tetragonal CsMg$_4$PAs$_2$ [P4/mmm], under an applied pressure of 4.5 GPa
functional: HISS
remark: without LO-TO splitting
highest Γ-point phonon frequency: 352 cm⁻¹

In3GaAl2As6 [P3m1]
functional: r2SCAN
mass per unit volume: 4.963 g/cc
average nearest-neighbour interatomic distance: 2.514 Å
lattice parameter a: 4.152 Å
unit cell dimension c: 20.57 Å
average of the 4 shortest interatomic distances from the As site: 2.554 Å

CaLaPd2Sb2 [P-3m1]
functional: LDA+U+SOC
D(E) averaged from about 0.2 eV below to about 0.2 eV above E$_F$: 0.543 states/eV per atom

CsKNaLuF6 [I-4]
functional: SevenNet-0+D3(BJ) (machine-learned potential)
remark: doubtful: the cell and its end members may not have kept one structure
mixing energy relative to K$_2$NaLuF$_6$ and Cs$_2$NaLuF$_6$ in the I4/m structure: 9.798 meV per atom

monoclinic HfTiVSi$_6$ [Cm]
functional: N12
ΔH$_f$: -0.61 eV/atom

orthorhombic Ga$_4$NP$_3$ [Pmm2]
functional: HSEsol
remark: without LO-TO splitting
highest Γ-point phonon frequency: 581 cm⁻¹

Mg3Zn3SiO8 [C2/m]
functional: HSE06
calculated energy band gap: 4.13 eV

hexagonal ZrAl$_2$ [P6/mmm]
functional: HSE06
lowest q = 0 optical phonon frequency ν$_{opt}$ (minus sign if imaginary): 151.0 cm⁻¹

rhombohedral ZnPb$_3$Te$_4$ [R3m]
functional: LDA
average electron effective mass: 0.57 mₑ

cubic Ti$_6$PdSn [Pm$\bar{3}$]
functional: r2SCAN
average volume per atom: 16.9 A^3/atom

rhombohedral ordered PbGe$_{0.6}$Si$_{0.4}$ [R3m]
functional: LDA
remark: doubtful: it includes the strain energy of another functional's geometry
ΔH$_f$: 0.29 eV/atom

monoclinic Mg$_6$Hf$_2$ZrIn$_3$ [C2/m]
functional: HSE12s
calculated energy band gap: 0.00 eV

orthorhombic ordered Si$_{0.5}$Ge$_{0.5}$ [Pmma], +1.5% isotropic strain within the (010) plane
functional: HSE06
calculated minimum vertical band gap: 1.091 eV

cubic Be$_4$Se$_3$O [P$\bar{4}$3m], -1% [110] uniaxial strain
functional: r2SCAN
mass per unit volume: 4.274 g/cc
average nearest-neighbour interatomic distance: 1.939 Å
d$_{min}$(Se–first shell): 2.204 Å
longest Se–X distance (X = first-shell neighbor): 2.216 Å
average transverse strain: 0.198 %

monoclinic YAsS$_2$ [Cm]
functional: r2SCAN
remark: doubtful
static relative permittivity: 11.2

Li7O2I3 [I4/mmm]
functional: PBEsol
B$_0$: 28 GPa

tetragonal Al$_4$BP$_5$ [I$\bar{4}$m2]
functional: PBEsol
average volume per atom: 18.5 A^3/atom

MgNbGa2 [P4/mmm]
functional: LAK
average volume per atom: 17.0 A^3/atom

monoclinic Zn$_3$Sb$_6$Se$_2$S [Cm]
functional: HSE06+D3(BJ)
ΔH$_f$: -0.28 eV/atom

LiAlSe2 [I4/mcm]
functional: PBEsol
calculated energy band gap: 2.28 eV
experimental value: LiAlSe2 (Pna21): band gap = 3.6 eV (powder, optical band gap)

IrPdO4 [Cmmm], +1.5% biaxial strain in the (001) plane
functional: HSE06
remark: without LO-TO splitting
highest Γ-point phonon frequency: 726 cm⁻¹

tetragonal Rb$_2$CaCl$_2$I$_2$ [I4/mmm], +1% isotropic strain within the (001) plane
functional: HSE06
calculated energy band gap: 5.14 eV

tetragonal KBTiO$_4$ [I$\bar{4}$]
functional: PBEsol
remark: doubtful: two programs disagree under PBEsol
single-crystal elastic constant C44: -77.88 GPa

BaCaBeSb2 [Cmc21], +0.8% biaxial strain in the (100) plane
functional: HISS
calculated energy band gap: 0.84 eV

cubic MgIn$_5$O$_8$ [F$\bar{4}$3m]
functional: r2SCAN
ΔH$_f$: -1.89 eV/atom

Ti2AlCu [P4/mmm]
functional: HSE06
remark: doubtful: the cell is unstable against strain in DFT
single-crystal elastic constant C11: 149.0 GPa
single-crystal elastic constant C12: 93.36 GPa
single-crystal elastic constant C13: 115.8 GPa
single-crystal elastic constant C33: 156.3 GPa
single-crystal elastic constant C44: 87.19 GPa

Mg2RuPtCu4 [I4/mmm]
functional: HSE06
ΔH$_f$: -0.19 eV/atom

MgCdSc8Zr2 [I4/mmm], +1.6% biaxial strain in the (110) plane
functional: PET-OMat-S (machine-learned potential)
energy difference ΔE with respect to the unstrained lattice: 3.600 meV per atom
mean in-plane stress (negative in compression): 1.510 GPa

triclinic ScAl$_4$Sb$_3$P$_2$ [P1]
functional: r2SCAN
calculated energy band gap: 1.46 eV

Ba2AuBi [Fm-3m]
functional: PET-OMat-S (machine-learned potential)
average volume per atom: 37.4 A^3/atom

tetragonal YSc$_2$Pd$_3$ [P4/mmm]
functional: PET-OMat-S (machine-learned potential)
ΔH$_f$: -0.88 eV/atom

Pd2PtSn [P4/mmm], -4.5% biaxial strain in the (001) plane
functional: LAK
average volume per atom: 16.4 A^3/atom